Computed values

At the r²SCAN level, Cu2SiS2Te in Imm2 (in the Cu2GeS2Te lattice) shows a computed band-gap energy of 0.81 eV. According to PBEsol+U, YI3 in P63/m (in the NpI3 lattice) has a lowest zone-centre optic mode frequency (negative when imaginary) of 50.65 1/cm. At the HSE12s level, VPtS2Se2 in Pm shows a magnetic moment per atom of 0.24 μB per atom. According to PBEsol, Ni4Cu3Zn in I4/mmm has a formation enthalpy of -0.03 eV/atom. According to HSE06+D3(BJ), GeHBr3 in P63 has a computed minimum direct band gap of 4.795 eV and a hole conductivity effective mass (directional harmonic mean) of 2.123 m_e. According to r²SCAN, V2MoCrN4 in P-6m2 has a mass per unit volume of 7.207 g/cc, a mean nearest-neighbour distance of 2.067 angstrom, a lattice constant a of 2.768 angstrom, a c-axis lattice parameter of 10.62 angstrom and a mean distance d_avg of the 6 nearest atoms from the V site of 2.073 angstrom. According to HSE06, Ca4Bi2O in I4/mmm has a computed band-gap energy of 1.51 eV. At the PET-OMat-S (machine-learned potential) level, Ti3Ga in Cmcm shows an average volume per atom of 16.4 Å³ per atom. Experimentally, Ti3Ga (P63/mmc) has a volume of 16.54 Å³/atom (diffraction). According to PET-OMAD-S (machine-learned potential), RbSbSeTe in R3m has a K0 of 29 GPa. According to PBEsol, MnZnF4 in Pnc2 (remark: not the ground state) has a K0 of 92 GPa. According to r²SCAN, AgCuZnGeTe4 in I-4 ((001) plane strained biaxially by +1%) has an average volume per atom of 29.1 Å³ per atom. According to HSE06, B8 MgTe (ε = +1% along [1-100], all other strain components zero) has a computed band-gap energy of 1.44 eV. In the lab, unstrained MgTe (phase not stated) shows a band gap of 3.6 eV.